DFT results

PET-OMAD-S+D3(BJ) (machine-learned potential) predicts that chalcopyrite copper aluminum diselenide has a mean atomic volume of 20.6 Å^3/atom. In the lab, CuAlSe2 (I-42d) shows a volume of 21.54 Å³/atom (diffraction). DFT (PBEsol) predicts that ordered BaHf0.5Zr0.5O3 [P4/mmm] (under 1.5 GPa) has a mean atomic volume of 14.3 Å^3/atom. Stillinger-Weber (force field) gives Cd2Zn2S3Se [P3m1] (+1% uniaxial strain along [0001]) a mean atomic volume of 23.2 Å^3/atom. DFT (PBEsol) predicts that strontium hafnate (SrHfO3) [Pm-3m] (under 20 GPa) has a mean atomic volume of 12.5 Å^3/atom. rVV10 predicts that MoPtS4 [C2/m] has a mean atomic volume of 19.4 Å^3/atom. PBE+D3(BJ) predicts that tungsten disulfide (WS2) [P6_3/mmc] has a mean atomic volume of 17.4 Å^3/atom. When WS2 (P63/mmc) is measured, the volume is 17.68 Å³/atom (diffraction). PET-OMat-S (machine-learned potential) predicts that Ca2PbMnO6 [I4/m] has a mean atomic volume of 12.5 Å^3/atom. SevenNet-0 (machine-learned potential) gives Ca2ScNbO6 [Pmm2] a mean atomic volume of 14.0 Å^3/atom.